Simulation summary

With DFT (r2SCAN), we obtain for PbZn4SSe4 (space group R3m) (cell parameters taken from CdZn4SSe4) (remark: without LO-TO splitting) a highest Γ-point phonon frequency of 326 cm⁻¹.
With DFT (PBEsol), we obtain for TiW2C2 (space group Immm) (remark: without LO-TO splitting) a highest Γ-point phonon frequency of 716 cm⁻¹.
With DFT (PBEsol), we obtain for Rb2PdOSe (space group Imm2) a lowest optical-branch frequency at the BZ center (negative for an imaginary mode) of 49.78 cm⁻¹.
With r2SCAN+D3(BJ)-ATM, we obtain for RbCdInBr6 (space group P312) a ΔHf of -1.4 eV atom⁻¹.
Calculations on RhAsTe (space group Pmn21) with DFT (r2SCAN) (remark: without LO-TO splitting) yield a highest Γ-point phonon frequency of 252 cm⁻¹.
Calculations on Pd5AuAg2 (space group P2/m) with hybrid DFT (HSE06) yield an electronic density of states near the Fermi level (within about 0.2 eV) of 0.555 states/eV per atom.
With r2SCAN+rVV10, we obtain for Ca2Ge4AsP3 (space group Pm) (+6.75% shear deformation between [010] and [001]) (remark: without LO-TO splitting) a highest Γ-point phonon frequency of 324 cm⁻¹.
With DFT (r2SCAN), we obtain for RbLiSeO4 (space group F-43m) (remark: doubtful) a directionally averaged hole effective mass (harmonic mean) of 2.316 m_e.
Calculations on Fe2CrCSn (space group P4/mmm) (-3% [001] uniaxial strain) with DFT (PBEsol) yield a lowest optical-branch frequency at the BZ center (negative for an imaginary mode) of 127.6 cm⁻¹.
With r2SCAN+SOC, we obtain for LaYAl2 (space group P4/mmm) a ΔHf of -0.4 eV atom⁻¹.
With optB88-vdW, we obtain for CuCl3 (space group C2/m) (-3.6% uniaxial strain along [001]) a highest spin moment of any atom of 0.653 Bohr magnetons.
Calculations on Mg5Se2Te3 (space group I-4m2) with PET-OMAD-S (machine-learned potential) yield a lowest optical-branch frequency at the BZ center (negative for an imaginary mode) of 36.50 cm⁻¹.
Calculations on MoWSe2Te2 (space group P3m1) with hybrid DFT (HSE06) yield a calculated electronic band gap of 1.0 eV.
Calculations on Ca3In2Al (space group P4/mmm) with PET-MAD-S 1.6 (machine-learned potential) yield a volume per atom of 27 Å^3/atom.
Calculations on NaKH2 (space group R3m) with vdW-DF yield a directionally averaged hole effective mass (harmonic mean) of 1.645 m_e.
Calculations on TaIrAl (space group P-62m) with WC yield an electronic density of states near the Fermi level (within about 0.2 eV) of 0.392 states/eV per atom.
Calculations on β-CuAlO2 with AM05 (remark: doubtful) yield a directionally averaged hole effective mass (harmonic mean) of 7.944 m_e. Experiment gives CuAlO2 (delafossite 3R, R-3m) a hole mass of 0.9 m_e (single crystal, in the basal plane, 300 K, ARPES).
Calculations on KRbH2I4 (space group I422) with BEEF-vdW yield an effective mass of electrons of 0.33 m_e.
Calculations on GaAl5P5As (space group Cm) (-2% (001) biaxial strain) with GFN1-xTB (tight binding) yield a volume per atom of 21 Å^3/atom.
Calculations on Ti2VSi3 (space group Amm2) (+1.6% (100) biaxial strain) with DFT (PBEsol) yield a calculated electronic band gap of 0.0 eV.
With PET-OMat-S (machine-learned potential), we obtain for In5P3As2 (space group I-4m2) a lowest optical-branch frequency at the BZ center (negative for an imaginary mode) of 45.50 cm⁻¹, an isotropic average of the lattice thermal conductivity tensor at 300 K of 28.96 W/m-K, a lattice thermal conductivity perpendicular to the c axis at 300 K of 32.54 W/m-K and a lattice thermal conductivity (κxx + κyy + κzz)/3 at 300 K with one isotope per element of 29.02 W/m-K.
With r2SCAN+SOC, we obtain for RuAuSn4 (space group P4/mmm) a volume per atom of 23 Å^3/atom.
With PET-OMat-S (machine-learned potential), we obtain for LiTaIrIn (space group F-43m) a Hill shear modulus of 73.60 GPa, a VRH Young's modulus of 192.3 GPa, a C11 of 228.3 GPa, a C12 of 133.8 GPa, a C44 of 99.10 GPa and a Voigt-Reuss-Hill Poisson ratio ν_VRH of 0.306.
Calculations on Ca2CdI6 (space group P-31m) with DFT (LDA) yield a directionally averaged hole effective mass (harmonic mean) of 0.565 m_e, a Hill shear modulus of 8.18 GPa, a VRH Young's modulus of 21.02 GPa, a C11 of 35.52 GPa, a C12 of 11.52 GPa and a C13 of 8.89 GPa.
With hybrid DFT (HSE06), we obtain for Cu2CdGeSeSTe2 (space group Cm) a volume per atom of 25 Å^3/atom.
With r2SCAN+rVV10, we obtain for Cu2CdSnS2Se2 (space group C2) a volume per atom of 22 Å^3/atom.
Calculations on Na3As-type Na3Sb with DFT (LDA) yield a volume per atom of 27 Å^3/atom. When it is measured, the volume is 29.48 Å³/atom (diffraction).
Calculations on rhombohedral Al4C3 (+1.5% (11-20) biaxial strain) with PET-OMAD-S (machine-learned potential) yield a ΔE vs. the undeformed cell of 5.187 meV per atom and an average in-plane stress (σxx + σyy)/2 (tensile > 0) of 4.781 GPa.
With DFT (r2SCAN), we obtain for ScTaIr2 (space group Pm) a D_calc of 15.42 g/cc, a mean nearest-neighbour distance of 2.685 Å, a lattice parameter a of 2.968 Å, a unit-cell edge length b of 4.585 Å, a c-axis length of 4.847 Å and a cell angle beta (conventional cell) of 94.85 deg.
With AM05, we obtain for NaLi2BiCl6 (space group R3) a directionally averaged hole effective mass (harmonic mean) of 2.407 m_e.
Calculations on La2AgSi (space group Fm-3m) with DFT (PBEsol) yield a compression modulus of 65 GPa.
Calculations on Ba4SeSH4 (space group Cmmm) with optB88-vdW yield a Hill shear modulus of 17.53 GPa, a VRH Young's modulus of 45.49 GPa, a frequency of the highest optical mode at Γ in the computed cell of 934.4 cm⁻¹, a ΔE_mix vs. I4/mmm Ba2SeH2 and I4/mmm Ba2SH2 of 3.897 meV per atom, a Voigt-Reuss-Hill Poisson ratio ν_VRH of 0.298 and a longitudinal wave speed cL in a polycrystal of 3.651 km/s.